Computed values

HSE06@PBE predicts that Sb2STe2 in R3m has a computed E_gap of 0.6 eV.
HSE06 gives rhombohedral Sb2SSeTe in R3m a computed E_gap of 1.0 eV.
HSE06@PBE predicts that the (001) surface plane of cubic SnOS in P2_13 (5.7-Å-thick slab) has a computed E_gap of 1.5 eV.
PBEsol predicts that Sc2In3AlN6 in P2/m has a computed E_gap of 0.9 eV.
PBE0@PBE gives the (010) surface plane of orthorhombic ordered ZnS0.5Se0.5 in Pmc2_1 (6.7-Å-thick slab) (remark: doubtful: differences from other cells or methods may come from unequal k-meshes, smearings or other settings) a computed E_gap of 3.6 eV.
HSE06@PBE predicts that normal spinel magnesium indium oxide has a computed E_gap of 3.3 eV.
PBE predicts that the (110) surface plane of tetragonal YScInN3 in I4mm (7.1-Å-thick slab) has a computed E_gap of 0.7 eV.
WC predicts that the (11-20) surface plane of wurtzite gallium phosphide (5.8-Å-thick slab) has a computed E_gap of 1.1 eV. Experiment gives GaP (wurtzite, P63mc) a band gap of 2.13 eV (nanostructure, 4 K).
HSE06 gives 2-manganese tetraphosphide a computed E_gap of 1.6 eV. Experiment gives MnP4 (monoclinic 8-layer (8L), C2/c) a band gap of 0.28 eV (single crystal, thermal gap, twice the resistivity activation energy, resistivity vs temperature).
PBEsol predicts that the (001) surface plane of scheelite-type zirconium silicate (10.5-Å-thick slab) has a computed E_gap of 4.1 eV. When bulk ZrSiO4 (phase not stated) is measured, the band gap is 6.5 eV (approximate).
HSE06@PBE predicts that NaLuO2 in I41/amd has a computed E_gap of 6.0 eV.
r²SCAN predicts that Mg2GeSiN4 in P21 has a computed E_gap of 4.1 eV.